## Al$_2$AsInP$_2$ in I$\bar{4}$m2
DFT (PBEsol) results
volume per atom: 22.8 Å^3/atom

## RuYZn$_2$ in I4/mmm
OFR2 results
theoretical E$_{gap}$: 0.00 eV

## Ag$_3$CsSe$_2$ in P$\bar{3}$m1
PET-MAD-S 1.6 (machine-learned potential) results
remark: doubtful: it relaxed to a cell whose proportions differ from the given one's by over 8%
Voigt–Reuss–Hill shear modulus: 6.66 GPa
VRH Young's modulus: 16.87 GPa
stiffness matrix element C11: 27.59 GPa
stiffness matrix element C12: 8.61 GPa
stiffness matrix element C13: 10.71 GPa
stiffness matrix element C33: 10.16 GPa

## GeRb$_2$Se$_4$Zn in I$\bar{4}$2m
DFT (PBEsol) results
theoretical minimum direct band gap: 1.934 eV

## SnO2 in C2/m
DFT (r2SCAN) results
mean Sn-site bond distance (CN = 6): 2.073 angstrom

## CuLaMgP$_2$ in P3m1
DFT (PBEsol) results
heat of formation: -0.92 eV atom⁻¹

## As$_2$BiCd$_2$SbSn$_2$ in C2
r2SCAN+SOC results
volume per atom: 32.2 Å^3/atom

## M'-YTaO4 in P2/c, +1% biaxial strain in the (100) plane
CHGNet 0.3.0 (machine-learned potential) results
volume per atom: 12.8 Å^3/atom
observed: unstrained YTaO4 (P2/c): volume 12.22 Å³/atom (diffraction)

## Al$_2$CoCu in Imm2
HSEsol results
polycrystalline transverse sound velocity: 3.162 km/s
elastic-constant Debye temperature T$_D$: 462.0 K

## Fe$_2$PdPt in P4/mmm, +2.4% biaxial strain in the (001) plane
HLE17 results
theoretical E$_{gap}$: 0.00 eV

## BiNa$_2$Se$_4$Y in P2/m
hybrid DFT (HSE06) results
lowest zone-centre optic mode frequency (negative when imaginary): 51.64 cm-1

## Sc2InAlN4 in Pm
DFT (PBEsol) results
volume per atom: 13.3 Å^3/atom

## Ag$_2$CdSe$_3$SiTe in Cm
SOGGA results
remark: without LO-TO splitting
ω$_{max}$(Γ): 401 cm-1

## KNbSe$_3$ in Amm2
hybrid DFT (HSE06) results
remark: doubtful: the gap is so narrow that the bands may be crossed or inverted
theoretical minimum direct band gap: 1.296 eV

## H$_6$IrK$_2$Na in Fm$\bar{3}$m
DFT (LDA) results
heat of formation: -0.50 eV atom⁻¹

## Lu2InSn3O6 in C2/m
DFT (r2SCAN) results
remark: without LO-TO splitting
ω$_{max}$(Γ): 564 cm-1